Calculated properties

Compound, Symmetry, System, Method, Result, experiment
Hf-Ta-Ru compound HfTaRu₂, #225, nonmagnetic calculation, DFT (PBE), ΔHf -0.52 eV atom⁻¹, -
BaAl2O4, Imm2, -, r2SCAN meta-GGA, ε∞ (r2SCAN) 2.90, -
In₃GaBr₄ (indium gallium bromide), #63, -, r2SCAN+rVV10, volume per atom 30.7 Å^3/atom, -
Lu-Co-Ga compound Lu₂CoGa₈, #123, -, r2SCAN meta-GGA, calculated bandgap energy 0.00 eV, "band gap 0 eV (a metal, no gap)"